{"compound": "ordered InGa0.5Al0.5O3", "space_group": "Cm, #8", "system": "(001) biaxial strain, ε_∥ = +2%, ε_⊥ = 0", "method": "PBE+D3(BJ)", "calculated bandgap [eV]": 1.33}
{"compound": "Mg2CeCu9", "space_group": "P63/mmc", "system": "-2% biaxial strain in the (11-20) plane", "method": "DFT-LDA", "calculated bandgap [eV]": 0.00, "experiment": "unstrained Mg2CeCu9 (P63/mmc): band gap = 0 eV (a metal, no gap)"}
{"compound": "Co3NiGeSi3", "space_group": "Pm, #6", "method": "PW91", "calculated bandgap [eV]": 0.00}
{"compound": "Si2CO6", "space_group": "C2, #5", "system": "+2.4% uniaxial deformation along [010]", "method": "HSE06@PBE", "calculated bandgap [eV]": 8.35}
{"compound": "copper indium selenide", "space_group": "P3m1, #156", "system": "biaxial ε_∥ = +1%, (0001) plane", "method": "PBEsol+SOC", "calculated bandgap [eV]": 0.00, "experiment": "unstrained CuInSe2 (chalcopyrite, I-42d): band gap = 1.04 eV (single crystal, 300 K, spectroscopic ellipsometry)"}
{"compound": "Hf3VAlSi3", "space_group": "Pm, #6", "method": "GGA-PBE", "calculated bandgap [eV]": 0.00}
{"compound": "Al2NP", "space_group": "P-6m2, #187", "method": "HSE", "calculated bandgap [eV]": 1.50}
{"compound": "FeSi-type ruthenium monosilicide", "system": "biaxial ε_∥ = -2.25%, (001) plane", "method": "HSE", "remark": "doubtful: the step to a band edge, which was taken from another method's bands, may not hold here", "calculated bandgap [eV]": 0.51, "experiment": "unstrained RuSi (P213): band gap = 0.31 eV (activated resistivity)"}
{"compound": "TaPtSe4", "space_group": "C2/m, #12", "method": "LDA (VWN)", "calculated bandgap [eV]": 0.00}
{"compound": "Al5C3N", "space_group": "P63/mmc", "method": "PBE0@PBE", "calculated bandgap [eV]": 3.06, "experiment": "Al5C3N (alloy, P63/mmc): band gap = 2.2 eV"}
{"compound": "palladium monoselenide", "space_group": "P4_2/m, #84", "system": "biaxial ε_∥ = +1.5%, (001) plane", "method": "GGA-PBE", "calculated bandgap [eV]": 0.00, "experiment": "PdSe (B34, P42/m): band gap = 0.2 eV (polycrystal, thermal gap, n-type)"}
{"compound": "In5N2As3", "space_group": "R3m, #160", "system": "uniaxially strained by +1.6% along [0001], zero transverse strain", "method": "DFT-LDA", "calculated bandgap [eV]": 0.00}